DFT results

In experiments on BAsO4 (P3121), the volume is 10.25 Å³/atom (diffraction). At the DFT (PBEsol) level, boron arsenate (No. 216) shows an atomic volume of 15.6 Å^3/atom. At the DFT (PBEsol) level, Ca<sub>2</sub>Li<sub>3</sub>Ga (No. 8) shows an atomic volume of 24.0 Å^3/atom. According to MACE-MPA-0 (machine-learned potential), NbVP (No. 189) has an atomic volume of 13.8 Å^3/atom. Experiment gives GeS (Pnma) a volume of 20.48 Å³/atom (diffraction). At the r²SCAN+rVV10 level, orthorhombic germanium monosulfide shows an atomic volume of 21.1 Å^3/atom.